Simulation summary

| Formula | Space group | Case | experiment | Theory | Result |
|---|---|---|---|---|---|
| corundum-type Ti2O3 | No. 167 | - | volume 10.44 Å³/atom (diffraction) | DFT-PBE | atomic volume 10.5 Å3/atom |
| LaPd2Ge2 | No. 139 | substitutional Zr on the La site (ZrLa), 1 in 5 | - | DFT-r2SCAN | substitution energy 1.67 eV |
| B2 CsCl (110) surface | - | 8.6 Å film | CsCl (Pm-3m): ionisation energy 7.71 eV (photoelectric threshold) | HSE06@PBE | ionisation energy 6.40 eV |
| cuprite Cu2O | - | neutral O vacancy (VO), 24-atom cell | - | DFT-PBE | mean outward relaxation of the nearest neighbours around the defect -0.328 angstrom; largest displacement of a host atom 0.328 angstrom |